First-principles data

Zr2Zn2GaGe (P-6m2) by HSE (remark: without LO-TO splitting) => highest zone-center phonon 251 cm⁻¹
Rh2CuAl (P4/mmm) by PET-OMat-S (machine-learned potential) (remark: without LO-TO splitting) => highest zone-center phonon 298 cm⁻¹
Hg3Zn3Se4Te2 (Cm), at 2 GPa by GGA-PBEsol (remark: without LO-TO splitting) => highest zone-center phonon 221 cm⁻¹
ZrSi2C3 (Imm2), -3% uniaxial strain along [010] by GGA-PBEsol (remark: without LO-TO splitting) => highest zone-center phonon 786 cm⁻¹
Lu3H3I2ClBr3 (Cm) by PET-OMat-S+D3(BJ) (machine-learned potential) (remark: without LO-TO splitting) => highest zone-center phonon 1185 cm⁻¹
PtPbBiO6 (P312), +1.2% biaxial strain in the (0001) plane by GGA-PBEsol (remark: without LO-TO splitting) => highest zone-center phonon 551 cm⁻¹
Cd2Zn4SeTe5 (P3m1) by r²SCAN (remark: without LO-TO splitting) => highest zone-center phonon 219 cm⁻¹
rhombohedral BaBiO3 (R-3), +1.12% shear strain between [1-100] and [0001] by PET-OMAD-S (machine-learned potential) (remark: doubtful: the cells may differ in a second way, such as a distortion that only some of them made, so their differences needn't come from the stated change; without LO-TO splitting) => highest zone-center phonon 485 cm⁻¹; vs lab value: unstrained BaBiO3 (monoclinic distorted perovskite, C2/m): highest zone-centre phonon = 570 cm⁻¹ (Raman scattering)
HfAgZn2 (F-43m) by HSE12 (remark: without LO-TO splitting) => highest zone-center phonon 173 cm⁻¹
SnGe5N8 (F-43m) by PET-MAD-S 1.6 (machine-learned potential) (remark: without LO-TO splitting) => highest zone-center phonon 927 cm⁻¹
Ga2CO (P-4m2) by GGA-PBEsol (remark: without LO-TO splitting) => highest zone-center phonon 720 cm⁻¹
NbRuCu (I4mm) by PET-MAD-S 1.6 (machine-learned potential) (remark: without LO-TO splitting) => highest zone-center phonon 222 cm⁻¹